Calculated properties

DFT-r2SCAN gives NbMo [C2/m] a theoretical density of 9.379 g/cm³, a mean NN distance of 2.758 Å, an a-axis length of 9.695 Å, a b lattice parameter of 4.542 Å, a cell parameter along the c axis of 5.529 Å and an angle between the a and c axes of the conventional cell of 124.5 degrees. SevenNet-0 (machine-learned potential) gives Cd2Hg2Se3S [Pm] a lowest q = 0 optical phonon frequency ν_opt (minus sign if imaginary) of 21.72 cm-1. DFT-r2SCAN predicts that K5Br4I [C2/m] (at the lattice parameters of Tl5Br4I) has a me* of 0.38 m_0. vdW-DF-C09 predicts that PdPbF6 [R-3m] has an atomic volume of 13.2 Å³ per atom. DFT-PBEsol gives InGa3Al2N6 [C222] (-3% biaxial strain parallel to (001)) an E_strained − E_unstrained of 16.85 meV/atom and an average of the two in-plane principal stresses (tension taken as positive) of -8.002 GPa. Experimentally, unstrained MgGeO3 (R-3) has a volume of 9.67 Å³/atom (diffraction). rigid-ion Morse (force field) gives ilmenite-type magnesium metagermanate [R-3] (under uniaxial strain of -1% in the [0001] direction) an atomic volume of 9.9 Å³ per atom. OFR2 predicts that TiCo5Al4 [P4/mmm] (+3% uniaxial strain along [110]) has a magnetic moment per atom of 0.09 μ_B/atom. DFT-r2SCAN gives Ti3ZrBi2P2 [P-6m2] (pressure: 2.5 GPa) an a-axis length of 3.698 Å, a cell parameter along the c axis of 25.91 Å, a theoretical density of 7.735 g/cm³, a mean NN distance of 2.579 Å, a shortest center-to-vertex distance in the Bi coordination polyhedron of 2.888 Å and a distance from bismuth to the furthest atom in its first coordination sphere of 2.998 Å. DFT-HSE06 gives Hg2Pb3SnS6 [P3m1] a calculated band-gap energy of 0.42 eV. DFT-HSE06 predicts that Fe4PtPd2Ni3 [P4mm] has an E_f of -0.24 eV/atom. BLYP predicts that Pd2InTe [P-6m2] has a stiffness matrix element C13 of 64.98 GPa, a stiffness matrix element C33 of 95.13 GPa, a stiffness matrix element C44 of 39.44 GPa, a ν_VRH of 0.363, a polycrystalline longitudinal sound velocity of 3.630 km s⁻¹ and a polycrystalline transverse sound velocity of 1.682 km s⁻¹. HSE06+BSE predicts that C4F6 [R-3m] (pressure: 6 GPa) has a binding energy of the lowest Q = 0 exciton of 4.198 eV, a first bright exciton energy EX of 6.178 eV and a refractive index at λ = 589 nm from the Bethe–Salpeter equation of 1.579. r2SCAN+rVV10 predicts that SnTaMoS6 [P3m1] has an E_f of -0.80 eV/atom. PET-OMat-S (machine-learned potential) gives LaRe2B2 [I4/mmm] a shear modulus (VRH average) of 38.40 GPa, a VRH Young's modulus of 102.5 GPa, a stiffness matrix element C11 of 270.0 GPa, a stiffness matrix element C12 of 45.96 GPa, a stiffness matrix element C13 of 43.18 GPa and a stiffness matrix element C33 of 154.0 GPa. PBEsol+D3(BJ) gives carbon dioxide-III (pressure: 6 GPa) a me* of 1.24 m_0. r2SCAN+rVV10 gives PtTaNbTe6 [Cm] (-1.5% biaxial strain parallel to (001)) an a-axis length of 13.52 Å, a b lattice parameter of 3.532 Å, a cell parameter along the c axis of 11.26 Å, a theoretical density of 8.524 g/cm³, a mean NN distance of 2.710 Å and a shortest center-to-vertex distance in the Te coordination polyhedron of 2.616 Å. PET-OMat-S (machine-learned potential) gives Ta2Au [C2/m] an atomic volume of 18.0 Å³ per atom. DFT-PBEsol predicts that Al5GaP5As [Pmm2] has a me* of 0.32 m_0. DFT-PBEsol predicts that Ti2Rh2Co2ZnAl [P-4m2] has a bulk elastic modulus of 207 GPa. PBEsol+DMFT gives Mg2PdO4 [Cmmm] a largest paramagnetic-state d-shell local moment at long times of 0.046 Bohr magnetons and a largest equal-time local magnetic moment of any d shell of 1.096 Bohr magnetons. evGW0@r2SCAN gives BaNaAlF6 [P312] (pressure: 1.5 GPa) a calculated band-gap energy of 11.42 eV. WC gives HfIrAg [Cmcm] a calculated band-gap energy of 0.00 eV. DFT-HSE06 gives K3TaSeTe3 [Cm] (Cm ordering, 50% unlike pairs) a theoretical density of 4.067 g/cm³ and a mean NN distance of 2.812 Å. DFT-r2SCAN gives NaAgZnSnS4 [I-4] (+3% biaxial strain parallel to (100)) a calculated minimum direct band gap of 1.278 eV.